Task: estimate the LDA result for Mo₃S₅Te₃Ti [P3m1, No. 156].
Answer: calculated bandgap 0.00 eV

Task: estimate the B1WC result for CMgO₃ [P321, No. 150] (-2% [0001] uniaxial strain).
Answer: calculated Eg^dir 6.873 eV

Q: What does r2SCAN give for arsenopyrite AsFeS?
A: The average volume per atom is 14.2 Å3/atom.
In experiments on it, the volume is 14.62 Å³/atom (diffraction).

Task: estimate the r2SCAN result for Hf3NbCN3 [I4mm].
Answer: density 12.19 g/cc, mean nearest-neighbour distance 2.226 Å, unit cell dimension a 4.522 Å, cell parameter along the c axis 9.094 Å and average nearest-neighbor distance at the 6-coordinate Nb site 2.281 Å

Q: What does PET-MAD-S 1.6 (machine-learned potential) give for Pt₅Ta [Cmmm, No. 65] (at 8 GPa)?
A: The average volume per atom is 15.1 Å3/atom.

Task: estimate the HSE06 result for MoNiTi₂ [P4/mmm, No. 123].
Answer: DOS near EF (about ±0.2 eV) 0.666 states/eV per atom and ⟨vF⟩ 4.017 10⁵ m/s

Q: What does HSE06 give for BiOSbSr₄ [I4mm, No. 107]?
A: The calculated Eg^dir is 1.705 eV.

Task: estimate the r2SCAN result for PbSe₃Sr₂ [P3̄m1, No. 164].
Answer: average volume per atom 30.6 Å3/atom

Task: estimate the PBEsol result for As₂Ba₄BrCl [P2/m, No. 10] (lattice fixed to that of Sr₄As₂ClBr).
Answer: calculated Eg^dir 0.505 eV

Q: What does r2SCAN give for CdZn2SeTe2 [I-4m2]?
A: The average volume per atom is 28.6 Å3/atom.

Q: What does r2SCAN give for Al₄Nb₃Ti₃W₂ [I4/mmm, No. 139]?
A: The enthalpy of formation is -0.25 eV per atom.

Task: estimate the AFQMC result for BiS₂ [P1̄, No. 2].
Answer: cohesive energy 3.174 eV per atom

Q: What does PBEsol give for wurtzite MgSe (under biaxial strain of +2.4% in the (112̄0) plane)?
A: The average volume per atom is 26.8 Å3/atom.

Task: estimate the r2SCAN result for Au₂LiZn₄ [R3̄m, No. 166].
Answer: average volume per atom 16.0 Å3/atom

Task: estimate the r2SCAN result for Au₄HfMn [P4/mmm, No. 123] (at 16 GPa).
Answer: (V − V0)/V0 -8.260 %

Q: What does PBEsol give for MgZn5Se6 [Cm]?
A: The average volume per atom is 23.0 Å3/atom.

Task: estimate the r2SCAN result for Ga₃GeIr₄ [P4/mmm, No. 123] (lattice fixed to that of Co₄Ga₃Ge).
Answer: softest optical mode frequency at q = 0 (negative if unstable) 86.80 1/cm

Task: estimate the SG4 result for BiCsHIn [P3m1, No. 156].
Answer: enthalpy of formation -0.19 eV per atom

Q: What does r2SCAN give for In2Ga3AlP6 [P3m1]?
A: The average volume per atom is 22.1 Å3/atom.

Q: What does r2SCAN give for MgY2F8 [C2/m]?
A: The enthalpy of formation is -4.27 eV per atom.

Q: What does SOGGA give for AgAlS₂ [P3m1, No. 156]?
A: The average volume per atom is 17.6 Å3/atom.
When it is measured, the volume is 18.14 Å³/atom (diffraction).

Task: estimate the PBEsol result for rutile O₂Ti.
Answer: average volume per atom 10.3 Å3/atom
Measurements on it find a volume of 10.41 Å³/atom (diffraction).

Task: estimate the rVV10 result for SnPb3F4Br4 [Cm] (-1.6% uniaxial strain along [010]) (remark: without LO-TO splitting).
Answer: highest optical phonon frequency at Γ 344 1/cm

Task: estimate the EAM (force field) result for NiTi₂W [Fm3̄m, No. 225] (+1.5% [001] uniaxial strain).
Answer: energy relative to the unstrained structure 0.582 meV atom⁻¹ and applied uniaxial stress (σ > 0 for tension) 0.782 GPa

Task: estimate the r2SCAN result for Cu₂GeLa₂Si [P4mm, No. 99].
Answer: electrical resistivity at 300 K 66.8 μΩ cm

Q: What does PBEsol give for Sb₂Te₅ [Fdd2, No. 43]?
A: The average volume per atom is 38.7 Å3/atom.

Q: What does rVV10 give for AlB2-type ScB2 [P6/mmm]?
A: The DOS near EF (about ±0.2 eV) is 0.313 states/eV per atom and the ⟨vF⟩ is 5.881 10⁵ m/s.

Q: What does r2SCAN give for WC-type MoN [P6̄m2, No. 187]?
A: The average volume per atom is 10.1 Å3/atom.
Experiment gives MoN (P63mc) a volume of 10.01 Å³/atom (diffraction).

Task: estimate the HSE06 result for Al3GaSnAs2Se [Cm].
Answer: Ga–neighbour distance averaged over the 4 closest atoms 2.550 Å and Al–neighbour distance averaged over the 4 closest atoms 2.525 Å

Q: What does HSE06 give for Cs6OTe2 [P-3m1]?
A: The calculated bandgap is 2.61 eV.

Q: What does SevenNet-0 (machine-learned potential) give for Na₄NbO₁₂Ta₃ [Im3̄m, No. 229]?
A: The polycrystalline shear modulus in the Voigt-Reuss-Hill approximation is 99.71 GPa, the E_VRH is 254.6 GPa, the elastic stiffness coefficient c11 is 412.4 GPa, the elastic stiffness coefficient c12 is 79.06 GPa, the elastic stiffness coefficient c44 is 69.76 GPa and the Poisson's ratio (Hill) is 0.277.

Q: What does PET-MAD-S 1.6 (machine-learned potential) give for CGa₂Rh₂Y [Fmmm, No. 69]?
A: The maximum zone-centre phonon frequency ω_max of the modelled cell is 824.1 1/cm.